B2 LuZn (space group Pm-3m, #221) by HSE → V/N 22 Å3/atom; vs observed: volume = 21.27 Å³/atom (diffraction)
SiH3I (space group Pmn2_1, #31), at p = 4.5 GPa by GLLB-SC → calculated lowest direct band-gap energy E_dir 4.049 eV
AlBN2 (space group R3m, #160), [0001] axis strained uniaxially by +1.6% by r²SCAN → calculated lowest direct band-gap energy E_dir 4.550 eV
Hf3ZrZn2In2 (space group I4mm, #107) by GGA-PBEsol → aggregate compressional wave velocity VP 4.108 km/s, aggregate shear-wave velocity VS 2.199 km/s, Debye temperature from elastic constants 273.3 K
Ga4PAs2Sb (space group I-4, #82), -3% uniaxial deformation along [110], cell otherwise fixed by GGA-PBEsol (remark: without LO-TO splitting) → top zone-centre optical mode 353 1/cm
VCo3Ga2 (space group P4/mmm) by HSE → electronic density of states near the Fermi level (within about 0.2 eV) 0.369 states/eV per atom
monoclinic Cu2SiS3, [001] axis strained uniaxially by +3.6% by r²SCAN+D4 (remark: without LO-TO splitting) → top zone-centre optical mode 555 1/cm
CaCu2Au3 (space group P6/mmm) by PET-OMAD-S (machine-learned potential) → shear modulus (VRH average) 42.81 GPa, polycrystalline Young's modulus (Hill) 114.1 GPa, C11 164.0 GPa, C12 85.66 GPa, C13 83.01 GPa, C33 190.2 GPa
Ta3W2V (space group P4/mmm) by PET-OMat-S (machine-learned potential) → V/N 17 Å3/atom
Rb2SeO2F4 (space group I4/m), on the lattice of Rb2TeO2F4 by HSE → calculated lowest direct band-gap energy E_dir 5.350 eV
Ba3InO (space group Pm-3m, #221) by PET-OMAD-S (machine-learned potential) → lowest zone-centre optic mode frequency (negative when imaginary) 35.70 1/cm
Bi4As2Se3 (space group P-3m1, #164) by HSE06+D3 → lowest zone-centre optic mode frequency (negative when imaginary) 14.43 1/cm